Crystal & Space group & System & Theory & Remark & Result & expt. \\
\hline
orthorhombic tungsten antimonide (WSb2) & Pnnm, no. 58 & - & r2SCAN+rVV10 & - & mean atomic volume 23 Å3/atom & - \\
orthorhombic yttrium indium sulfide (Y3InS6) & Cmc21, no. 36 & -2.25% uniaxial strain along [100], other dimensions held & PBEsol & doubtful & hole eff. mass (directional harmonic avg.) 0.581 m_e & - \\
MgCd2Hg2Te5 & I-4m2 & - & PET-MAD-S 1.6 (machine-learned potential) & - & mean atomic volume 35 Å3/atom & - \\
monoclinic Pd-Co-Sn compound PdCo2Sn4 & C2/m, no. 12 & +0.8% biaxial strain in the (100) plane & r2SCAN & - & DOS near EF (about ±0.2 eV) 0.602 states/eV per atom; energy relative to the unstrained structure 1.568 meV atom⁻¹; half-trace of the in-plane stress tensor (compression negative) 1.594 GPa & - \\
C3H6N8 & P-1 & at 4 GPa & HLE17 & - & calculated bandgap 4.1 eV & - \\
trigonal niobium cobalt platinum silicide (Nb3Co2PtSi3) & P3m1, no. 156 & - & SevenNet-l3i5 (machine-learned potential) & - & Hill-averaged shear modulus GH 33.49 GPa; modulus of elasticity (Hill average) 94.05 GPa; C11 200.5 GPa; C12 147.0 GPa; C13 145.0 GPa; C33 200.1 GPa & - \\
AlAsO4 & C2221 & -2% biaxial strain in the (001) plane & HSE06+BSE & - & binding energy of the lowest zero-momentum exciton 1.712 eV; index of refraction at 589 nm (excitons included) 1.635 & unstrained AlAsO4 (trigonal, P3121): refractive index 1.596 (at 589.6 nm) \\
tetragonal barium cobalt platinum nitride (Ba2CoPtN) & P4/mmm, no. 123 & at 4 GPa & LDA & - & magnetization M 0.0 μB per atom & - \\
tetragonal Al-Ga compound AlGa2 & I4/mmm, no. 139 & on the lattice of InGa2 & BEEF-vdW & - & DOS near EF (about ±0.2 eV) 0.467 states/eV per atom & - \\
tetragonal CuPN2 & I-42d, no. 122 & -0.8% biaxial strain in the (100) plane & HSE06 & - & lattice parameter c 7.558 Å; mass per unit volume 5.359 g cm⁻³; average nearest-neighbor distance ⟨dNN⟩ 1.753 Å; distance from nitrogen to the closest atom in its first coordination shell 1.633 Å; d_max from N to its first coordination shell 1.635 Å; out-of-plane strain normal to (100) 0.781 % & unstrained CuPN2 (I-42d): a = 4.503, c = 7.616 Å (powder X-ray diffraction) \\
orthorhombic dinickel boride & Immm, no. 71 & at 4 GPa & PBEsol & - & DOS near EF (about ±0.4 eV) 0.412 states/eV per atom & - \\
orthorhombic calcium gold oxide (CaAuO2) & Cmmm, no. 65 & on the lattice of SrAuO2 & PBEsol & - & Debye temperature ΘD from the average sound velocity 283.1 K & - \\
cubic calcium lead yttrium oxide (CaPbY4O8) & F-43m, no. 216 & - & DD-r2SCANH & - & calculated Eg^dir 5.070 eV & - \\
hexagonal Hg3S2Se & P63mc, no. 186 & at 2 GPa & r2SCAN & - & mean atomic volume 26 Å3/atom & - \\
trigonal cesium scandium manganese iodide (CsScMnI6) & P312, no. 149 & +3% biaxial strain in the (0001) plane, other dimensions held & B1WC & - & calculated bandgap 3.1 eV & - \\
monoclinic zinc tin arsenide (Zn2SnAs3) & Cm, no. 8 & Imm2 order & r2SCAN & - & mean atomic volume 24 Å3/atom & - \\
rhombohedral cesium potassium gold antimonide (CsK2Au3Sb2) & R-3m, no. 166 & - & OFR2 & - & calculated bandgap 1.2 eV & - \\
trigonal Co-Pt-Cu compound Co3Pt4Cu5 & P3m1, no. 156 & on the lattice of Co3Ag4Cu5 & HSE06 & doubtful: the cell isn't fully relaxed & DOS near EF (about ±0.4 eV) 0.412 states/eV per atom; spin polarisation in the vicinity of the Fermi level -24.46 %; maximum site-projected spin moment 2.297 μB & - \\
tetragonal strontium gold phosphide (SrAuP) & I-4m2, no. 119 & - & AM05+U+SOC & - & calculated bandgap 0.0 eV & - \\
orthorhombic SrCa3Co2Ag2N2 & Fmmm, no. 69 & - & PBEsol & - & mean atomic volume 18 Å3/atom & - \\
monoclinic Ga5AlP4As2 & Cm, no. 8 & - & TPSS & - & calculated bandgap 1.5 eV & - \\
B2 MnPd & - & -1.2% biaxial strain in the (001) plane & PBEsol & not the ground state; doubtful & energy relative to the unstrained structure -1.754 meV atom⁻¹ & - \\
C10H8BrAs3O2 & P21/m & - & LDA & - & me* 3.21 m_e & - \\
Ag2ZnSiS4 & Pc & at 3 GPa & r2SCANh & - & calculated bandgap 3.0 eV & Ag2ZnSiS4 (Pc) at ambient pressure: optical gap 3.28 eV \\
monoclinic iridium nickel germanide (Ir7NiGe4) & C2/m, no. 12 & - & PBEsol & - & formation energy per atom -0.1 eV atom⁻¹ & - \\
KAgCl3 & R-3c & -0.8% biaxial strain in the (0001) plane & r2SCAN & - & lattice parameter a 7.102 Å; lattice parameter c 17.45 Å; mass per unit volume 3.311 g cm⁻³; average nearest-neighbor distance ⟨dNN⟩ 2.675 Å; distance from silver to the closest atom in its first coordination shell 2.531 Å; d_max from Ag to its first coordination shell 2.531 Å & - \\
tetragonal Mn-Pt compound MnPt7 & I4/mmm, no. 139 & - & PET-OMat-S (machine-learned potential) & - & bulk modulus 193 GPa & - \\
trigonal BaPbZn2O2S2 & P3m1, no. 156 & - & B3LYP & - & calculated bandgap 3.5 eV & - \\
tetragonal V-Rh-In compound V5RhIn2 & P-4m2, no. 115 & - & r2SCAN & - & formation energy per atom -0.1 eV atom⁻¹ & - \\
LaPt2Zn2 & I4/mmm & - & HSE06 & - & mean atomic volume 20 Å3/atom & - \\
monoclinic Fe-Pd-Ni compound Fe2Pd2Ni3 & C2/m, no. 12 & +1.6% biaxial strain in the (001) plane & PET-OMat-S (machine-learned potential) & - & energy relative to the unstrained structure 2.272 meV atom⁻¹; half-trace of the in-plane stress tensor (compression negative) 0.672 GPa & - \\
rhombohedral Pt-Co-Ni compound PtCo3Ni & R3m, no. 160 & -1.5% uniaxial strain along [010] & PBEsol & - & mean atomic volume 12 Å3/atom & - \\